DFT results

Compound & Space group & System & Theory & Remark & Magnetization M [μ_B/atom] & observed \\
\hline
MgAgAs-type ErNiSb & - & - & PBE & - & 0.94 & - \\
Ir3Co & Cmmm & - & PW91 & - & 0.00 & - \\
Fe$_{4}$CoPtNi$_{4}$ & Pm & - & PBE & - & 1.53 & - \\
HfVZr2S8 & C2/m & - & revPBE & - & 0.08 & - \\
CaV9Rh & P63/mmc & - & PBE & - & 0.00 & - \\
AlCoPtNi & Pmmm & +2% uniaxial deformation along [001], cell otherwise fixed & LDA & - & 0.41 & - \\
bcc Fe & Im$\bar{3}$m & - & r2SCAN & - & 2.68 & saturation moment per atom 2.22 μB (magnetization) \\
Sc2CuS3Se & P-6m2 & +1.5% uniaxial strain along [11-20] & PBE+D3(BJ) & - & 0.05 & - \\
CsCrP$_{2}$Se$_{7}$ & C2 & +1% [100] uniaxial strain & LDA & - & 0.27 & - \\
EuSi$_{4}$O$_{9}$ & P$\bar{6}$c2 & - & PBE+U & - & 0.50 & - \\
FeCo3S8 & R-3 & - & WC & - & 0.20 & - \\
NbCrN$_{2}$ & P3m1 & - & PBE & - & 0.36 & - \\
Mg$_{2}$CdFeO$_{4}$ & P4/mmm & under 7.5 GPa & PBEsol & - & 0.37 & - \\
Cr$_{2}$Te$_{3}$ & R$\bar{3}$ & +3.6% [0001] uniaxial strain & PBEsol & - & 0.02 & unstrained Cr2Te3 (P-31c): net moment 0.8 μB/atom (from magnetisation measurements) \\
mcconnellite (CuCrO$_{2}$) & - & - & WC & not the ground state & 0.75 & - \\
CoNiB & Ima2 & - & PBEsol & - & 0.12 & - \\